First-principles data

At the r2SCAN+U level, Mg4Ni2PtO8 (I4/mmm) shows a calculated E$_g$^dir of 2.85 eV.

According to r2SCAN+U, O3-NaCrO2 (R-3m) has an E$_{AFM}$ − E$_{FM}$ at the same geometry of -25.1 meV per magnetic atom, a Δ(E_↑↓ − E_↑↑) per 1% increase in cell volume of 2.45 meV per magnetic atom, a volume change on going from antiparallel to parallel spin order of 0.70 %, a local moment size ratio m$_{FM}$/m$_{AFM}$ of 1.01, a relative reduction in E$_{FM}$ − E$_{AFM}$ at ΔV/V = +1% of 9.7 % and an E_↑↑ − E_↑↓ with the same cell and atomic positions for both spin configurations of 25 meV per magnetic atom.

According to DFT (r2SCAN), GdFePO (P4/nmm) has a largest atomic magnetic moment of 6.84 μB, a saturation magnetisation μ_0M_s of 0.00 T, an absolute DOS spin polarization at E$_F$ of 0.0 % and an energy of the lowest non-ferromagnetic order relative to the ferromagnetic state of -116 meV per magnetic atom.

At the DFT (r2SCAN) level, Co$_2$HfIn (Fm-3m) shows a largest atomic magnetic moment of 1.38 μB, a saturation magnetisation μ_0M_s of 0.00 T, an absolute DOS spin polarization at E$_F$ of 0.0 % and an energy of the lowest non-ferromagnetic order relative to the ferromagnetic state of -88 meV per magnetic atom.

According to r2SCAN+U, brownmillerite Sr$_2$Mn$_2$O$_5$ (Ima2) has a net magnetic moment μ of 0.00 μB per atom.

According to r2SCAN+rVV10, beta-TlB$_3$O$_5$ has an average volume per atom of 11.8 A^3/atom. When TlB3O5 (P212121) is measured, the volume is 12.18 Å³/atom (diffraction).

At the PBE+U level, beta-MnO2 (P42/mnm) shows a net magnetic moment μ of 0.00 μB per atom.

According to DFT (r2SCAN), CsHgCl$_3$ (I4/mcm) has a calculated E$_g$^dir of 1.20 eV.

According to r2SCANh, NaLaVO$_4$ (P4/nmm) has a calculated E$_g$^dir of 2.34 eV and a crystallographic density D$_x$ of 5.17 g cm⁻³.

At the DFT (PBE) level, CaH2 (Cmce) shows a net magnetic moment μ of 0.00 μB per atom.

At the r2SCAN+rVV10 level, SrMg$_2$Bi$_2$ (P-3m1) shows an average volume per atom of 31.6 A^3/atom.

At the DFT (r2SCAN) level, orthorhombic CrUB4 (No. 55) shows an exothermicity of the reaction with ice of 2.41 eV per molecule.